Simulation summary

HSE run on Y₃Au₂Al₃ (P6̄2m), Pt atom occupying an Au lattice site, 16.7% Pt finished: electronic density of states near the Fermi level (within about 0.4 eV) = 0.471 states/eV per atom
HSE12s run on Ni2AuZn, (100) film, about 8 Å thick (on the ordered crystal's own axes), with Pt for the outermost Au (remark: doubtful: the cells may be in different spin or electronic states, so their differences needn't come from the stated change) finished: electronic density of states near the Fermi level (within about 0.2 eV) = 0.278 states/eV per atom
r²SCAN+SOC run on TiNbGe (I4/mmm), W atom occupying a Nb lattice site, 1 in 10 finished: electronic density of states near the Fermi level (within about 0.4 eV) = 0.533 states/eV per atom
HSE run on Cr₄Ru₈Be₃Sn (Pm3̄m) (remark: doubtful: it includes the strain energy of another functional's geometry) finished: CrRu₂Sn–CrRu₂Be mixing energy (Fm3̄m endmembers as reference) = 45.71 meV/atom
HSE12s+SOC run on TiRh₂Si(100) surface (I4/mmm), 7.8 Å film finished: work function = 4.16 eV
r²SCAN run on PdNi2Ag3In9 (P3m1), Mg substituting for Ag (site 3 of 3), 1 in 9 finished: lattice constant a = 4.624 Å, lattice parameter c = 16.60 Å, average distance from the dopant site to its 11 nearest neighbors = 2.930 Å, change in average atomic volume = 0.619 %
HSE run on In3PAs2 (Cm), neutral In interstitial, 36-atom cell finished: calculated max. energy gap near EF = 0.341 eV, calculated E_gap (HOMO-LUMO) = 0.000 eV; vs expt.: undoped In3PAs2 (alloy, F-43m): band gap 0.7 eV (0 K, transmission edge and photoluminescence)
HSE run on Ca₆Ag₁₆N (Im3̄m), neutral Ca self-interstitial, 46-atom cell finished: electronic density of states near the Fermi level (within about 0.4 eV) = 0.304 states/eV per atom